DFT (r2SCAN) gives Al2WMo (C2/m, monoclinic) (-2% biaxial strain in the (001) plane) a volume of 15 Å³/atom.
DFT (LDA) predicts that rutile MgF2 has a volume of 10 Å³/atom. In experiments on MgF2 (P42/mnm), the volume is 10.88 Å³/atom (diffraction).
DFT (PBE) gives Ag2TiMoO6 (P4/mmm, tetragonal) a volume of 12 Å³/atom.
CHGNet 0.3.0 (machine-learned potential) gives CoWP (Pnma, orthorhombic) (+0.5% uniaxial strain along [010]) (remark: doubtful: it relaxed to a cell whose proportions differ from the given one's by over 8%) a volume of 12 Å³/atom.
RPBE predicts that M-type LuTaO4 has a volume of 13 Å³/atom. Experimentally, LuTaO4 (P2/c) has a volume of 11.92 Å³/atom (diffraction).
DFT (r2SCAN) predicts that RhCuAl4 (Cmmm, orthorhombic) has a volume of 16 Å³/atom.
PBE+D3(BJ) predicts that Cs3GaCl6 (Fm-3m, cubic) has a volume of 35 Å³/atom.
DFT (PBE) gives Dy2FeIr2Cu4 (R-3m, rhombohedral) a volume of 16 Å³/atom.
DFT (LDA) predicts that SrBaHf2O6 (P4/mmm, tetragonal) (-1.5% uniaxial strain along [110]) has a volume of 14 Å³/atom.
DFT (PBEsol) predicts that HfTi3Si4 (Pm, monoclinic) (-1.2% uniaxial strain along [001]) has a volume of 15 Å³/atom.
DFT (LDA) predicts that γ-TiAl (P4/mmm) has a volume of 15 Å³/atom.
DFT (PBE) gives C14 Laves phase YRe2 a volume of 19 Å³/atom.
PBE+D3(BJ) gives 1T-SnSSe a volume of 24 Å³/atom.
WC predicts that fluorite-type PtGa2 (Fm-3m) has a volume of 17 Å³/atom. Experiment gives PtGa2 (Fm-3m) a volume of 17.21 Å³/atom (diffraction).
GFN1-xTB (tight binding) predicts that In3GaN4 (P3m1) (+0.8% uniaxial strain along [0001]) has a volume of 16 Å³/atom.
PBE+D3(BJ) predicts that CdGa2SnO6 (P-3m1) has a volume of 12 Å³/atom.